Simulation summary

Cu3 Ge1 O4 (I$\bar{4}$2m, No. 121); hybrid DFT (HSE06); highest spin magnetic moment among all atomic sites 0.628 Bohr magnetons
Cs3TbF6 (Fm-3m); LDA (VWN); highest spin magnetic moment among all atomic sites 5.876 Bohr magnetons
Cr1 F6 Ge1 (R$\bar{3}$m, No. 166), on the lattice of GeWF6; hybrid DFT (HSE06); highest spin magnetic moment among all atomic sites 3.722 Bohr magnetons
La2FeCoO6 (R-3), -0.75% uniaxial strain along [0001]; SCAN; highest spin magnetic moment among all atomic sites 3.967 Bohr magnetons
Fe1 Ni1 O6 Ti2 (R3, No. 146); DFT (r2SCAN); highest spin magnetic moment among all atomic sites 3.704 Bohr magnetons
As1 Cr1 Se1 (Pca2$_{1}$, No. 29), spins parallel; HLE17; highest spin magnetic moment among all atomic sites 3.428 Bohr magnetons
Cl2 Fe2 O1 Te1 (Pmmn, No. 59), at 1 GPa; r2SCAN+rVV10 (remark: doubtful); highest spin magnetic moment among all atomic sites 3.545 Bohr magnetons
α-MnMoO4-type chromium orthovanadate, at 1.5 GPa; DFT (PBEsol); highest spin magnetic moment among all atomic sites 2.591 Bohr magnetons [observed: CrVO4 (Cmcm) at ambient pressure: ordered moment = 2.1 μB (powder, for Cr, 4.2 K, low-resolution neutron diffraction)]